We ran PET-MAD-S 1.6 (machine-learned potential) on PtPd₃ in Cmmm and found that its atomic volume is 15.0 Å3/atom. When Zr₃S₂Se₄ in R3 (-2% uniaxial strain parallel to [0001]) is calculated with r2SCAN+D3(BJ), the atomic volume is 24.2 Å3/atom. When Mg2La2Pd in I4/mmm is calculated with GGA-PBEsol, the atomic volume is 26.2 Å3/atom. We ran LDA+SOC on Ti₂Cd in I4/mmm and found that its atomic volume is 16.9 Å3/atom. When it is measured, the volume is 18.36 Å³/atom (diffraction). When AgZn₂InS₄ in I-42m is calculated with AM05, the atomic volume is 21.6 Å3/atom. When LiBaBi in P4/nmm is calculated with SevenNet-l3i5 (machine-learned potential), the atomic volume is 33.7 Å3/atom. When MgPb₂Ge₂S₅ in R3m is calculated with PET-OMat-S (machine-learned potential), the atomic volume is 22.3 Å3/atom. When RhB2 in Pmmn is calculated with rMS-RPBEl, the atomic volume is 9.2 Å3/atom. We ran r²SCAN on HfZrTi2As2 in I4mm (at 5 GPa) and found that its atomic volume is 16.9 Å3/atom. We ran GGA-PBEsol on In7As3Sb4 in R3m and found that its atomic volume is 31.8 Å3/atom. We ran r2SCAN-L on CsRbSn₂O₃ in R-3m (pressurized to 4.5 GPa) and found that its atomic volume is 21.9 Å3/atom. When Ag₅In in P-6m2 is calculated with r2SCAN+SOC, the atomic volume is 18.3 Å3/atom. When La₆Cu₂SiGeSe₁₄ in P3 (-1.2% uniaxial strain parallel to [1-100]) is calculated with HSE, the atomic volume is 25.5 Å3/atom. We ran r2SCAN+rVV10 on BaCa2LaIr in P4/mmm and found that its atomic volume is 37.1 Å3/atom. When NaLiCo₂O₄ in R-3m (2/2 superlattice) is calculated with GGA-PBEsol, the atomic volume is 8.6 Å3/atom. We ran r2SCAN+rVV10 on Cu3WAs2 in P-4m2 and found that its atomic volume is 14.5 Å3/atom. We ran HISS on Be₂SnSiAs₄ in I-4 ((110) biaxial strain, ε = -0.8%) and found that its atomic volume is 20.0 Å3/atom. We ran PET-OMAD-S (machine-learned potential) on ordered Zn₀.₅Hg₀.₅S in Pmn2₁ ((001) biaxial strain, ε = +0.75%) and found that its atomic volume is 23.2 Å3/atom. When Al₃BN₃Sb in P3m1 is calculated with GGA-PBEsol, the atomic volume is 12.6 Å3/atom. When In₃Ga₂Al₂P₇ in R3m is calculated with GFN1-xTB (tight binding), the atomic volume is 23.5 Å3/atom. When zinc-blende boron monophosphide in F-43m (+1% uniaxial strain parallel to [110]) is calculated with BLYP, the atomic volume is 12.2 Å3/atom. In the lab, unstrained BP (F-43m) shows a volume of 11.68 Å³/atom (diffraction). When Ga₄C₂SSe in I-4 is calculated with vdW-DF3-opt2, the atomic volume is 16.5 Å3/atom. When AlB₂N₃ in P3m1 (pressurized to 5 GPa) is calculated with LDA, the atomic volume is 7.1 Å3/atom. We ran r²SCAN on Ba₂PtGa in R3m and found that its atomic volume is 39.1 Å3/atom.